First-principles data

ordered GaP$_{0.25}$As$_{0.75}$ (space group #215) by r2SCAN+rVV10 => calculated electronic band gap 1.2 eV [experimental value: GaP0.25As0.75 (alloy, F-43m): band gap 1.72 eV (film, photoluminescence)]
Al$_{2}$MgBa$_{2}$As$_{4}$ (space group #12) by DFT-PBEsol (remark: without LO-TO splitting) => top zone-centre optical mode 379 cm^-1
ReTi$_{2}$V$_{9}$ (space group #65), +3% biaxial (010) strain at constant perpendicular cell length by DFT (LDA) => density of electronic states g(E) within roughly 0.4 eV on either side of the Fermi level 1.574 states/eV per atom
Nb (space group Im-3m), -1.5% uniaxial strain along [001] by vdW-DF2 => V/N 19 A^3/atom [experimental value: unstrained Nb (Im-3m): volume 18.56 Å³/atom (diffraction)]